First-principles data

[GAM] bct In (remark: doubtful): volume per atom = 27.3 Å³/atom; vs measured: volume = 26.02 Å³/atom (diffraction)
[vdW-DF3-opt2] C1 Si5 (space group I4̄m2, tetragonal): volume per atom = 16.6 Å³/atom
[r2SCAN] GaO (gallium oxide) (space group Immm, orthorhombic): lowest zone-centre optic mode frequency (negative when imaginary) = 155.9 1/cm, average lattice thermal conductivity at 300 K = 16.88 W m-1 K-1, mean phonon thermal conductivity κph at 300 K, excluding phonon-isotope scattering = 16.99 W m-1 K-1
[PET-OMAD-S (machine-learned potential)] wurtz-stannite Ag₂CdSiS₄, shear strain of +2.4% between the [010] and [100] directions: lowest zone-centre optic mode frequency (negative when imaginary) = 34.94 1/cm
[SevenNet-0+D3(BJ) (machine-learned potential)] Cl2 La2 O3 Pb2 S1 (space group Pm, monoclinic): volume per atom = 22.9 Å³/atom
[PBEsol] CdSn₃Se₄ (cadmium tin selenide) (space group P4/mmm, tetragonal): volume per atom = 25.4 Å³/atom
[MS-B86bl] Zr2TaVN4 (space group P3m1) (remark: doubtful: the average over energy may be far from the value at the Fermi level itself, and can even change the other way): density of electronic states g(E) within roughly 0.2 eV on either side of the Fermi level = 0.404 states/eV per atom
[r2SCAN] BaSrHgP2 (space group Cmc21): formation energy per atom = -1.03 eV atom⁻¹
[G0W0+BSE] BaBi2O4 (space group R-3m): ground-state direct-exciton binding energy = 0.584 eV, lowest bright exciton energy = 3.130 eV, index of refraction n at a wavelength of 589 nm accounting for electron-hole attraction = 2.414
[HSE06] MgTa3C (space group Pm-3m): density of electronic states g(E) within roughly 0.2 eV on either side of the Fermi level = 0.814 states/eV per atom
[HSE12] ZrRuTe (space group F-43m): calculated band-gap energy = 1.96 eV
[LDA] Ni₂CuSn intermetallic (space group I4/mmm, tetragonal), under biaxial strain of +2% in the (001) plane: volume per atom = 12.5 Å³/atom; vs measured: unstrained Ni2CuSn (Fm-3m): volume = 13.05 Å³/atom (diffraction)